DFT results

Compound; Symmetry; measured; Method; Remark; Result
Rb2PbO3; Cmc21; Rb2PbO3 (Pnma): density 5.84 g/cm³ (single crystal, X-ray density, X-ray diffraction); HSE06+D3; -; "calculated direct gap Eg^dir 2.92 eV; calculated band gap in the presence of spin-orbit coupling 2.91 eV; D_calc 6.05 g cm⁻³; formation energy with respect to competing phases -41 meV atom⁻¹"
In6WO12; R-3; -; r2SCANh; -; "calculated direct gap Eg^dir 3.64 eV; calculated band gap in the presence of spin-orbit coupling 3.62 eV; D_calc 7.63 g cm⁻³; formation energy with respect to competing phases 8 meV atom⁻¹"
γ-In2Se3; P61; band gap 1.81 eV (γ), band gap 2.0 eV (γ, approximate); DFT-HSE06; -; "calculated direct gap Eg^dir 1.98 eV; calculated band gap in the presence of spin-orbit coupling 1.89 eV"
Ba2AsO3N; Pnma; -; DFT-HSE06; -; "calculated direct gap Eg^dir 4.56 eV; calculated band gap in the presence of spin-orbit coupling 4.55 eV"
chalcopyrite In0.5Ga0.5Sb; -; In0.5Ga0.5Sb (alloy, F-43m): band gap 0.34 eV, band gap 0.43 eV; r2SCAN+rVV10; -; "calculated direct gap Eg^dir 0.28 eV; calculated band gap in the presence of spin-orbit coupling 0.06 eV"
GeCl2F2; C2/c; -; DFT-HSE06; -; "calculated direct gap Eg^dir 6.16 eV; calculated band gap in the presence of spin-orbit coupling 6.14 eV"
Li3FeCr2O6; C2/m; -; r2SCAN+U; -; calculated direct gap Eg^dir 2.25 eV
beta-Li3BN2; -; density 1.737 g/cm³ (β, monoclinic, calculated from X-ray cell); DFT-HSE06; -; "calculated direct gap Eg^dir 4.84 eV; D_calc 1.78 g cm⁻³; formation energy with respect to competing phases -170 meV atom⁻¹"
Mg3Nb2O8; C2/m; -; DFT-HSE06; -; calculated direct gap Eg^dir 5.95 eV
KNaLaNbO5; P4/nmm; -; DFT-HSE06; -; "calculated direct gap Eg^dir 5.15 eV; D_calc 4.46 g cm⁻³; formation energy with respect to competing phases -26 meV atom⁻¹"
CaCd3O4; I4/mmm; -; DFT-HSE06; -; calculated direct gap Eg^dir 2.68 eV
Ag2MgSnTe4; I-4; -; DFT-HSE06; -; calculated direct gap Eg^dir 1.09 eV
Sr5Mn5O13; P4/m; -; DFT-HSE06; -; calculated direct gap Eg^dir 1.99 eV
MgNb2O6; P42/mnm; MgNb2O6 (Pbcn): optical gap 4.2 eV (single crystal, 15 K, optical absorption edge); DFT-HSE06; -; calculated direct gap Eg^dir 3.65 eV
Mn7Si3O14; P21; -; DFT-r2SCAN; -; calculated direct gap Eg^dir 0.85 eV
BaHfN2; P4/nmm; smallest direct gap 2.18 eV (298 K, diffuse reflectance); r2SCAN+rVV10; -; calculated direct gap Eg^dir 1.65 eV
Sm2Mn2O7; Fd-3m; -; DFT-HSE06; 4f levels left out; calculated direct gap Eg^dir 2.45 eV
BaIn2P2; P21/m; -; DFT-HSE06; -; "calculated direct gap Eg^dir 0.91 eV; calculated band gap in the presence of spin-orbit coupling 0.91 eV"
Nd2HgO4; C2/m; -; DFT-HSE06; 4f levels left out; "calculated direct gap Eg^dir 3.85 eV; calculated band gap in the presence of spin-orbit coupling 3.76 eV"
ZnIn2SnAs4; I-42m; -; DFT-HSE06; -; "calculated direct gap Eg^dir 0.56 eV; calculated band gap in the presence of spin-orbit coupling 0.43 eV"
Nd2MnRhO6; P21/c; -; DFT-HSE06; 4f levels left out; calculated direct gap Eg^dir 1.99 eV
BaLaAlO4; P212121; -; DFT-HSE06; -; calculated direct gap Eg^dir 6.07 eV
CdCN2; R-3m; -; DFT-HSE06; -; "calculated direct gap Eg^dir 3.75 eV; calculated band gap in the presence of spin-orbit coupling 3.62 eV"
Sr3Ga3TaSi2O14; P321; density 5.12 g/cm³ (langasite type, single crystal, 298 K); DFT-HSE06; -; "calculated direct gap Eg^dir 5.90 eV; D_calc 5.08 g cm⁻³; formation energy with respect to competing phases -14 meV atom⁻¹"
Sr2NBr; R-3m; -; DFT-HSE06; -; "calculated direct gap Eg^dir 2.91 eV; calculated band gap in the presence of spin-orbit coupling 2.89 eV"
Bi2MgTiO6; R3; -; DFT-HSE06; -; "calculated direct gap Eg^dir 4.07 eV; calculated band gap in the presence of spin-orbit coupling 3.66 eV"
BiInSe3; R3m; BiInSe3 (alloy, R-3m): band gap 0.85 eV (film, optical); DFT-HSE06; -; "calculated direct gap Eg^dir 1.10 eV; calculated band gap in the presence of spin-orbit coupling 0.50 eV"
Zn4O3S; I-42m; -; DFT-HSE06; -; calculated direct gap Eg^dir 2.37 eV
MnAsSe3; C2/m; -; DFT-HSE06; -; "calculated direct gap Eg^dir 1.74 eV; calculated band gap in the presence of spin-orbit coupling 1.54 eV"
β-SrGe(PO4)2; -; -; DFT-HSE06; -; "calculated direct gap Eg^dir 6.64 eV; calculated band gap in the presence of spin-orbit coupling 6.52 eV"
HgCd2Te3; Cc; -; DFT-HSE06; -; "calculated direct gap Eg^dir 1.01 eV; calculated band gap in the presence of spin-orbit coupling 0.71 eV"
Ba2Cu2HfSe5; C2/m; -; DFT-HSE06; -; calculated direct gap Eg^dir 1.06 eV